Q: What does LDA give for CrSc₃O₆ (R3̄) (remark: in its own antiferromagnetic order)?
A: The magnetic moment per atom is 0.00 Bohr magnetons per atom.

Q: What does OFR2 give for Ir3Ge7-type Mo₃Sb₇?
A: The magnetic moment per atom is 0.00 Bohr magnetons per atom.

Task: estimate the r²SCAN+rVV10 result for GaVCo₂ (Fm3̄m).
Answer: magnetic moment per atom 0.50 Bohr magnetons per atom
As measured, GaVCo2 (Fm-3m) has a saturation moment per atom of 0.4825 μB (L2_1 cubic full Heusler, 0 K, vibrating sample magnetometry).

Q: What does HSEsol give for UO2 (Fm-3m) (remark: in its own antiferromagnetic order)?
A: The magnetic moment per atom is 0.00 Bohr magnetons per atom.